Computed values

| Formula | Space group | System | Theory | Remark | Result | expt. |
|---|---|---|---|---|---|---|
| SnAu2F8 | P-1 | sheet, 1 layer | r²SCAN+D3(BJ)-ATM | - | cleaving energy 0.28 J/m^2 | - |
| Mn8Ga3Ge | Amm2 | - | DFT (r2SCAN) | - | cell volume per atom 15.6 Å^3/atom | - |
| layered perovskite NaLaTiO4 | - | (100)-oriented surface, 7.5 Å film | DFT (PBEsol) | - | calculated lowest direct bandgap 3.058 eV | - |
| rhombohedral YScO3 | R-3, no. 148 | (10-11)-oriented surface, 4.5 Å film | HSE03+SOC | - | CBM depth below vacuum 1.16 eV | - |
| Pd2GeO6 | - | N_O (next to 2 Ge and 1 Pd) in a sheet, 1 in 30 | SevenNet-l3i5 (machine-learned potential) | - | substitutional energy 3.67 eV | - |
| rhombohedral Sc3Fe2Co7 | R-3m, no. 166 | Cu_Fe, 1 in 6 | DFT (PBEsol) | - | substitutional energy 0.25 eV | - |
| Mg5Zn4 | I4/mmm | (100) surface, 17.5 Å film | DFT (r2SCAN) | - | electronic DOS in a window of about ±0.2 eV centered on the Fermi energy 0.372 states/eV per atom | - |
| O′3-type Na3SbCo2O6 | - | (010)-oriented surface, 13.6 Å film | PET-OMat-S (machine-learned potential) | - | specific surface energy 0.78 J/m^2 | - |
| tetragonal Cs2KMoBr4Cl2 | I4/mmm, no. 139 | - | DD-r²SCANH | - | calculated energy gap 5.22 eV | - |
| tetragonal MgZn2Se3 | I-4m2, no. 119 | neutral Va_Se (next to 4 Zn), 30-atom cell | DFT (r2SCAN) | - | average displacement of first-nearest-neighbor atoms away from the defect site -0.120 Å; maximum change in position of a host atom 0.773 Å | - |
| rhombohedral Y2SnC | R-3m, no. 166 | neutral Va_C, 28-atom cell | hybrid DFT (HSE06) | - | electronic DOS in a window of about ±0.4 eV centered on the Fermi energy 0.312 states/eV per atom | - |
| tetragonal ordered Ge0.6Si0.4 | I-4m2, no. 119 | neutral Ge_Si (site 1 of 2), 30-atom cell | DSH | - | calculated widest DOS gap near the Fermi level EF 0.911 eV; calculated highest occupied to lowest unoccupied eigenvalue gap 0.911 eV | Ge0.6Si0.4 (alloy, amorphous): optical gap = 1.53 eV (film, hydrogenated (about 10 at.% H), E04 gap (absorption 10^4 cm-1), photothermal deflection spectroscopy) |
| Ga3Al5N7As | Cm | neutral Al vacancy (site 5 of 5), 32-atom cell | DFT-LDA | - | electronic DOS in a window of about ±0.4 eV centered on the Fermi energy 0.220 states/eV per atom | - |
| orthorhombic Sc4P3S | Cmmm, no. 65 | - | hybrid DFT (HSE06) | - | calculated energy gap 0.00 eV | - |
| tetragonal Y4Ag | I4/mmm, no. 139 | (101)-oriented surface, 3.5 Å film | SevenNet-l3i5 (machine-learned potential) | - | specific surface energy 0.74 J/m^2 | - |
| rhombohedral Ba3NiO4 | R-3c, no. 167 | - | DFT (PBEsol) | - | maximum local spin moment 1.231 μ_B | - |
| Pd3S | Cmcm | - | r²SCAN+SOC | - | electronic DOS in a window of about ±0.4 eV centered on the Fermi energy 0.503 states/eV per atom | - |
| cubic CsB3H3 | Fm-3m, no. 225 | neutral Cu_i, 28-atom cell, from the pure elements | DFT (r2SCAN) | - | energy of formation 3.98 eV | - |
| Ba3In2P4 | C2/c | Cd substituting for In, 1 in 8 | r²SCAN+rVV10 | - | substitutional energy 1.09 eV | - |
| tetragonal SiO2 | I-42d, no. 122 | Fe_Si, 12.5% Fe | hybrid DFT (HSE06) | doubtful | calculated widest DOS gap near the Fermi level EF 2.251 eV | undoped SiO2 (hexagonal, P3121): band gap = 8.9 eV (direct) |
| VPt4Pd2 | C2/m | neutral Pd-on-Pt antisite (next to 4 Pd, 6 Pt and 2 V), 28-atom cell, from the pure elements | hybrid DFT (HSE06) | doubtful: it includes the strain energy of another functional's geometry | energy of formation 0.13 eV | - |
| cubic perovskite BaSnO3 | - | Li_Sn, 1 in 8 | DD-r²SCANH | - | calculated widest DOS gap near the Fermi level EF 3.310 eV; calculated highest occupied to lowest unoccupied eigenvalue gap 0.580 eV; M_tot per cell 3 μ_B; maximum local spin moment 0.359 μ_B | undoped BaSnO3 (cubic perovskite, Pm-3m): band gap = 2.99 eV (single crystal, 300 K, optical absorption) |
| C49 TiSi2 | Cmcm | Mo substituting for Ti, 25% Mo | MS-PBEl | - | electronic DOS in a window of about ±0.4 eV centered on the Fermi energy 0.389 states/eV per atom | - |
| InSnBi | P3m1 | neutral Bi vacancy, 27-atom cell | hybrid DFT (HSE06) | - | electronic DOS in a window of about ±0.4 eV centered on the Fermi energy 0.474 states/eV per atom | - |